Computed values

| Compound | Symmetry | System | Theory | Result | lab value |
|---|---|---|---|---|---|
| Cs3LuCl3Br3 | R3m, rhombohedral | at 1 GPa | DFT (PBEsol) | a 8.374 angstrom; lattice constant c 19.01 angstrom; density 3.969 g/cm^3; mean nearest-neighbor separation 2.869 angstrom; minimum distance from Br to its nearest neighbors 2.696 angstrom; maximum first-shell Br–neighbour separation r_max 2.696 angstrom | - |
| Al3PAs2 | Imm2, orthorhombic | uniaxial strain ∥ [010]: -2% | DFT (PBEsol) | a 3.968 angstrom; b lattice parameter 11.65 angstrom; lattice constant c 5.655 angstrom; density 3.325 g/cm^3; mean nearest-neighbor separation 2.391 angstrom; minimum distance from Al to its nearest neighbors 2.359 angstrom | - |
| MgLa2TiO6 | P21/c, monoclinic | +1.5% (001) biaxial strain | DFT (PBE) | a 5.663 angstrom; b lattice parameter 5.737 angstrom; lattice constant c 9.657 angstrom; density 5.823 g/cm^3; mean nearest-neighbor separation 2.083 angstrom; minimum distance from Ti to its nearest neighbors 1.971 angstrom | MgLa2TiO6 (P21/c): a = 5.564 Å (powder XRD, on the paper's own axes) |
| cadmium(II) telluride | P6422, hexagonal | uniaxial strain ∥ [0001]: +1% | DFT (PBEsol) | a 4.511 angstrom; lattice constant c 10.39 angstrom; density 6.530 g/cm^3; mean nearest-neighbor separation 2.844 angstrom; minimum distance from Te to its nearest neighbors 2.844 angstrom; maximum first-shell Te–neighbour separation r_max 2.844 angstrom | unstrained CdTe (cubic, F-43m): density 5.85 g/cm³ |
| In2NP | Pmn21, orthorhombic | - | DFT (PBEsol) | a 3.793 angstrom; b lattice parameter 6.752 angstrom; lattice constant c 6.191 angstrom; density 5.751 g/cm^3; mean nearest-neighbor separation 2.258 angstrom | - |
| MgCdZn2O4 | P3m1, trigonal | -0.75% (0001) biaxial strain | DFT (PBEsol) | a 3.291 angstrom; lattice constant c 10.90 angstrom; density 5.384 g/cm^3; mean nearest-neighbor separation 1.988 angstrom; minimum distance from Mg to its nearest neighbors 1.971 angstrom; maximum first-shell Mg–neighbour separation r_max 1.986 angstrom | - |
| ZrCrN2 | P4/mmm, tetragonal | - | DFT (PBEsol) | a 3.110 angstrom; lattice constant c 4.355 angstrom; density 6.751 g/cm^3; mean nearest-neighbor separation 2.177 angstrom | - |
| Sn3Ge5 | Cm, monoclinic | - | DFT (PBEsol) | a 15.72 angstrom; b lattice parameter 4.229 angstrom; lattice constant c 7.333 angstrom; density 5.520 g/cm^3; mean nearest-neighbor separation 2.559 angstrom; lattice parameter β (conventional cell) 117.4 deg | - |
| W5Mo | Cmmm, orthorhombic | uniaxial strain ∥ [100]: -1% | DFT (PBE) | a 3.148 angstrom; b lattice parameter 4.525 angstrom; lattice constant c 13.49 angstrom; density 17.54 g/cm^3; mean nearest-neighbor separation 2.743 angstrom; minimum distance from Mo to its nearest neighbors 2.738 angstrom | - |
| Ce2ZrO6 | P-3m1, trigonal | +1.6% (0001) biaxial strain | DFT (PBE) | a 3.861 angstrom; lattice constant c 9.031 angstrom; density 6.656 g/cm^3; mean nearest-neighbor separation 2.264 angstrom; minimum distance from O to its nearest neighbors 2.133 angstrom; maximum first-shell O–neighbour separation r_max 2.738 angstrom | - |
| Sn3Si5 | R3m, rhombohedral | -2% (0001) biaxial strain | DFT (PBE) | a 4.102 angstrom; lattice constant c 41.46 angstrom; density 4.094 g/cm^3; mean nearest-neighbor separation 2.498 angstrom; minimum distance from Sn to its nearest neighbors 2.558 angstrom; maximum first-shell Sn–neighbour separation r_max 2.630 angstrom | - |
| ScGa3O6 | Cm | +2.4% biaxial strain in the (001) plane | DFT (PBEsol) | a 11.40 angstrom; b lattice parameter 3.122 angstrom; lattice constant c 6.370 angstrom; density 5.359 g/cm^3; mean nearest-neighbor separation 1.914 angstrom; minimum distance from Sc to its nearest neighbors 1.983 angstrom | - |